With PBEsol, we obtain for α-zirconium (P6₃/mmc, No. 194) a ρλ along the c-axis of 9.374 10⁻¹⁶ Ω m².
With PET-OMat-S (machine-learned potential), we obtain for AuAg₂In (P3m1, No. 156) (remark: doubtful: it relaxed to a cell whose proportions differ from the given one's by over 8%) a bulk modulus of 67 GPa.
With PBEsol, we obtain for SrSb (P6̄2m, No. 189) (remark: doubtful: the k-mesh, or the interpolation on it, may be too coarse) a c13 of 19.07 GPa and a c33 of 57.09 GPa.
With PBEsol, we obtain for CaC2 (I4/mmm) (+2.4% biaxial strain in the (100) plane) a mean atomic volume of 16.0 Å3/atom. When unstrained CaC2 (P-1) is measured, the volume is 16.32 Å³/atom (diffraction).